Computed values

Crystal; Space group; Case; Theory; Remark; Formation energy [eV per atom]; lab value
tetragonal Ag2BiLi4Sb; P-4m2; 1 + 1 superlattice; r2SCAN meta-GGA; -; -0.46; -
monoclinic HfNbSe8TaZr; P2/m; 1 + 1 superlattice; DFT-LDA; doubtful: it includes the strain energy of another functional's geometry; -1.05; -
orthorhombic NbW2; Fmmm; -; PW91; doubtful: it includes the strain energy of another functional's geometry; -0.04; -
CeYCu2Zn2P4; Pm; 1 + 1 superlattice; PET-OMat-S (machine-learned potential); -; -0.77; -
HfCo2Si; P4/mmm; -; DFT-LDA; -; -0.56; -
In4Al2PNSb4; P-4m2; 1 + 1 superlattice; PET-MAD-S 1.6 (machine-learned potential); -; -0.10; -
orthorhombic Co2Fe3MnPt2; Amm2; -; SevenNet-0 (machine-learned potential); doubtful: it relaxed to a cell whose proportions differ from the given one's by over 8%; -0.08; -
orthorhombic CsHfLaO6Zr; Amm2; 2 + 2 superlattice; MACE-MPA-0+D3(BJ) (machine-learned potential); -; -3.39; -
cubic perovskite cesium germanium bromide; -; -; GGA-PBEsol; -; -1.26; -
orthorhombic S4SnZr; Cmmm; -; GGA-PBEsol; -; -0.89; -
hexagonal IPTi2; P-6m2; -; PW91; doubtful: it includes the strain energy of another functional's geometry; -0.67; -
molybdenum disulfide; -; two-dimensional crystal; PET-MAD-S 1.6+D3(BJ) (machine-learned potential); -; -0.99; -
monoclinic NbPS2SbTa; Cm; 1 + 1 superlattice; MS2; doubtful: it includes the strain energy of another functional's geometry; -0.64; -
HfScV2Al4Sb4; C222; 1 + 1 superlattice; GGA-PBE; -; -0.16; -
KNbO3; P4mm; -; MACE-MPA-0 (machine-learned potential); -; -2.60; KNbO3 (orthorhombic perovskite, Amm2): formation enthalpy = -1336 kJ/mol (powder, 298 K, oxide melt solution calorimetry with thermochemical cycle)
monoclinic AlGaInP3; Pm; 1 + 1 superlattice; MACE-MPA-0 (machine-learned potential); -; -0.41; -
monoclinic Ge4Ni2PdPt; Pm; 1 + 1 superlattice; PET-OMat-S (machine-learned potential); -; -0.37; -
trigonal HgMg2PbSe4; P3m1; 3 + 3 superlattice; MS2; -; -0.76; -
indium monosulfide; -; two-dimensional crystal; MACE-MPA-0 (machine-learned potential); doubtful: it includes the strain energy of another functional's geometry; -0.54; -
tetragonal CrNbP2W2; P4mm; -; PET-OMat-S (machine-learned potential); -; -0.26; -
tetragonal MnNi3Zn4; P4/mmm; -; GGA-PBEsol; -; -0.17; -
monoclinic MgO6Si2Zn; P2/m; 2 + 2 superlattice; SevenNet-l3i5 (machine-learned potential); -; -2.30; -
hexagonal C4NbTa2V; P-6m2; 2 + 2 superlattice; SevenNet-l3i5 (machine-learned potential); -; -0.16; -
TaWN2; P3m1; -; GGA-PBE; doubtful: it includes the strain energy of another functional's geometry; -0.36; -